DFT results

According to DFT (PBEsol), Ga6PN5 [P31m] has an ε(0) of 12.0.
At the DFT (PBE) level, rutile GeO2 [P42/mnm] (+2.25% biaxial strain in the (001) plane) (remark: doubtful) shows an ε(0) of 19.0. In the lab, unstrained GeO2 (P42/mnm) shows a static permittivity of 14.5 (single crystal, in the basal plane, infrared reflectance).
According to revPBE, CaF2 [Fm-3m] has an ε(0) of 9.9. In the lab, it shows a static permittivity of 6.8 (fluorite).
At the DFT (PBEsol) level, LaOF [R-3m] (on the lattice of YOF) shows an ε(0) of 9.8.
According to DFT (PBEsol), SrHF [F-43m] (+1.5% biaxial strain in the (001) plane) has an ε(0) of 8.5.
At the DFT (PBEsol) level, Zr2ThO6 [C2/m] shows an ε(0) of 18.0.
At the DFT (PBEsol) level, HfSiO4 [F-43m] (at 1.5 GPa) shows an ε(0) of 3.8. Experimentally, HfSiO4 (amorphous) at ambient pressure has a static permittivity of 15.
According to DFT (PBE), zinc-blende GaP [F-43m] has an ε(0) of 12.9. In experiments on it, the static permittivity is 11.1 (zincblende, 298 K).